Computed values

r2SCAN+rVV10 predicts that a (0001) slab of Ag2BiTaO6 (silver bismuth tantalum oxide) in R-3, no. 148 has a surface energy of 0.9 J/m². r2SCAN+rVV10 gives a (10-12) slab of intermetallic SrAuBi in P6_3mc, no. 186 a surface energy of 0.7 J/m². r2SCAN meta-GGA gives KBaScGe2O7 in Cc a volume of 14 Å³ per atom. r2SCAN meta-GGA gives UFe2GeSi in I4mm, no. 107 a net moment of 0.5 μB per atom. r2SCAN meta-GGA predicts that Ni4B3 in C2/c has a volume of 8 Å³ per atom. As measured, it has a volume of 8.52 Å³/atom (diffraction). VASP (PBE) predicts that 4H-C (10 µm thick, doping 2e15 cm⁻³) has a breakdown voltage of 2850 V and an electrons' drift velocity at breakdown of 1.38 10⁷ cm/s. r2SCAN meta-GGA predicts that intermetallic ZrIrSn in P-62c, no. 190 has a net moment of 0.0 μB per atom. r2SCAN meta-GGA predicts that a (21-30) slab of Zr3Tc2Ga3B (zirconium technetium gallium boride) in P6_3/mcm, no. 193 has a work function of 4.2 eV.